DFT results

1. TiOTe (P3m1), Sb substitutional on Ti (Sb_Ti), 1 in 9: PBEsol cell parameter a 3.350 Å, lattice parameter c 5.844 Å, average distance from the dopant site to its 3 nearest neighbors 2.560 Å, volumetric strain based on volume per atom 1.679 %
2. HfSiC2 (R3m), Ga substitutional on Si (Ga_Si), 1 in 7: r2SCAN cell parameter a 3.325 Å, lattice parameter c 16.62 Å, average distance from the dopant site to its 4 nearest neighbors 2.146 Å, volumetric strain based on volume per atom 1.211 %
3. zinc-blende FeN (F-43m): PBE cell parameter a 4.234 Å, density 6.115 g/cc, average nearest-neighbor distance 1.833 Å, minimum interatomic distance 1.833 Å [expt.: a = 4.307 Å (diffraction)]
4. SnHfO4 (Cm): PBEsol cell parameter a 13.02 Å, lattice parameter b 3.971 Å, lattice parameter c 6.941 Å
5. ZrSe2 (P-3m1), under +0.75% of biaxial strain in the (0001) plane: PBE+D3(BJ) cell parameter a 3.768 Å, lattice parameter c 6.022 Å [expt.: unstrained ZrSe2 (octahedral, P-3m1): a = 3.77, c = 6.138 Å (metal-rich sample)]
6. Co2FeSi (Fm-3m), Ge substituting for Si, 12.5% Ge: PBE cell parameter a 5.641 Å, average distance from the dopant site to its 8 nearest neighbors 2.473 Å, volumetric strain based on volume per atom 0.790 %
7. Ni4FeLa (P-6m2), Co substitutional on Ni (Co_Ni) (6-fold site), 12.5% Co: PBEsol cell parameter a 4.949 Å, lattice parameter c 3.925 Å, average distance from the dopant site to its 6 nearest neighbors 2.424 Å, volumetric strain based on volume per atom -0.073 %
8. Pt3TeSe5 (P3m1), P substitutional on Se (P_Se) (site 2 of 5), 1 in 20: PBE+D3(BJ) cell parameter a 3.817 Å, lattice parameter c 14.46 Å, average distance from the dopant site to its 3 nearest neighbors 2.424 Å, volumetric strain based on volume per atom -0.861 %
9. ordered Ta0.5Nb0.5N (P-6), W substitutional on Ta (W_Ta) (3-fold site), 11.1% W: r2SCAN cell parameter a 5.216 Å, lattice parameter c 5.819 Å, average distance from the dopant site to its 3 nearest neighbors 2.004 Å, volumetric strain based on volume per atom -0.250 %
10. Al2GaScN4 (P3m1): PBEsol cell parameter a 3.216 Å, lattice parameter c 10.36 Å
11. Al2GaScP4 (P1): LDA cell parameter a 3.868 Å, lattice parameter b 6.363 Å, lattice parameter c 6.861 Å, density 2.877 g/cc, average nearest-neighbor distance 2.361 Å, average distance from Sc to its 4 nearest neighbors 2.495 Å
12. InSb: PBEsol cell parameter a 6.526 Å [expt.: a = 6.479 Å (cubic)]
13. cubic TiSrO3, Y substitutional on Sr (Y_Sr), 1 in 8: r2SCAN cell parameter a 3.907 Å, average distance from the dopant site to its 12 nearest neighbors 2.683 Å, volumetric strain based on volume per atom -0.518 %
14. ordered Cd0.5Zn0.5O (R3m), P substitutional on O (P_O) (next to 1 Cd and 3 Zn), 25% P: PBE cell parameter a 3.504 Å, lattice parameter c 18.48 Å, average distance from the dopant site to its 4 nearest neighbors 2.416 Å, volumetric strain based on volume per atom 12.11 %
15. Bi2Sb4Se2Te7 (P1), Ge substitutional on Bi (Ge_Bi) (next to 2 Se and 4 Te), 1 in 4: PBEsol cell parameter a 4.177 Å, lattice parameter b 10.21 Å, lattice parameter c 11.21 Å, average distance from the dopant site to its 6 nearest neighbors 2.938 Å, volumetric strain based on volume per atom -2.878 %
16. ZrGeTe (P4/nmm), Hf substitutional on Zr (Hf_Zr), 6.25% Hf: PBEsol cell parameter a 3.865 Å, lattice parameter c 8.454 Å, average distance from the dopant site to its 9 nearest neighbors 2.919 Å, volumetric strain based on volume per atom -0.133 %